RbKFe2O4 (P21)
functional: r2SCAN
energy of formation: -1.79 eV/atom

CrNi (P4/mmm)
functional: r2SCAN
energy of formation: 0.00 eV/atom

MgTaO3(OH) (Pm)
functional: r2SCAN
density: 6.43 g/cm³
cohesive energy: 5.99 eV/atom

Mg5Ir2Pt (I4_1/amd)
functional: r2SCAN
volume: 15.9 Å³/atom

Rb2MgPb (Cmcm)
functional: r2SCAN
volume: 44.3 Å³/atom

Mg2CrF6 (Pmn2_1)
functional: r²SCAN+rVV10
volume: 11.6 Å³/atom

BaHgSe2 (Amm2), gap: HSE06, wavelength: 589, thickness: 500
functional: r²SCAN+rVV10 with independent particles and HSE06's gap, where absorption reaches 1 per μm
remark: by direct transitions alone, 0.11 eV above the indirect gap
photon energy at which absorption reaches 1 per μm: 2.07 eV

KPbF3 (R-3)
functional: PBE0
energy of formation: -2.59 eV/atom

BiAu3S3 (R3c)
functional: r²SCAN+rVV10
net moment: 0.00 μB/atom

CaGdAlO4 (calcium gadolinium aluminate) (C2/m)
functional: PBE
largest atomic moment: 6.79 μB
magnetisation: 0.00 T
lead of parallel spins over the best other order: -2.9 meV per magnetic atom

CaSnP2Se6 (P21)
functional: r²SCAN+rVV10
density: 4.59 g/cm³
energy above competing phases: 10 meV/atom
cohesive energy: 3.57 eV/atom

Ti2N2BrF (P2_1/m)
functional: r²SCAN+rVV10
shear modulus: 31 GPa
Young's modulus: 77 GPa

Cs2KFeF6 (Fm-3m)
functional: r²SCAN+U
remark: the magnetic order is undecided
largest atomic moment: 4.10 μB
magnetisation: 0.32 T
lead of parallel spins over the best other order: 0.0 meV per magnetic atom

K2Ga4O7 (P-31m)
functional: r2SCAN
density: 5.04 g/cm³
cohesive energy: 4.60 eV/atom

CaEuSi4 (I-4m2)
functional: r2SCAN
net moment: 0.00 μB/atom

orthorhombic strontium difluoride
functional: r²SCAN+rVV10
volume: 14.4 Å³/atom
expt.: SrF2 (Fm-3m): volume = 16.26 Å³/atom (diffraction)

vaterite LuBO3 (C2/c), start: r²SCAN
functional: GW (G0W0@r²SCAN)
calculated band gap: 8.24 eV

B8Se12S3I6 (P-6c2)
functional: HSE06
calculated band gap: 1.89 eV

Tl2AgBSe4 (P-1)
functional: PBEsol
net moment: 0.00 μB/atom

BaMnCr2O8 (C2/m)
functional: r2SCAN
largest atomic moment: 3.76 μB
magnetisation: 0.00 T
lead of parallel spins over the best other order: -15.9 meV per magnetic atom

K2SnO3 (potassium metastannate) (Cmcm)
functional: r2SCAN
net moment: 0.00 μB/atom

SrNiGe3 (I4mm)
functional: r2SCAN
volume: 19.0 Å³/atom

Sr2FeIrO6 (I4/mmm)
functional: r2SCAN
volume: 12.2 Å³/atom

tetragonal potassium hexafluoroantimonate(V) (P4_2/mcm)
functional: r2SCAN
volume: 16.6 Å³/atom

TiFe2Zn (Fm-3m)
functional: r2SCAN
density: 6.98 g/cm³
energy above competing phases: 162 meV/atom
cohesive energy: 3.90 eV/atom
states at Fermi level: 0.72 per eV per atom

CsIr2P2 (I4/mmm)
functional: r²SCAN, from the Fermi surface
mean plasma frequency: 3.42 eV

BaRhAsF (P4/nmm)
functional: PBE
density: 6.60 g/cm³
energy above competing phases: 8 meV/atom
cohesive energy: 4.90 eV/atom
states at Fermi level: 0.74 per eV per atom

rock-salt silver(I) bromide
functional: r2SCAN
energy of formation: -0.46 eV/atom
expt.: formation enthalpy = -100.37 kJ/mol (298 K)

UO3 (uranyl oxide) (Cmcm)
functional: HSE06
calculated least direct gap: 3.89 eV
expt.: UO3 (P21): band gap = 2.17 eV (experimental value quoted from Idriss)

U3Ni3Bi4 (I-43d)
functional: PBEsol
net moment: 0.60 μB/atom

Cs2Mn3Te4 (Ibam), double counting: following, kelvin: 600
functional: PBEsol+DMFT at 600 K
magnetic ions' share of the states at the poorer edge of that gap: 21 %

K4NaAs2 (R-3m)
functional: HSE06
calculated least direct gap: 0.24 eV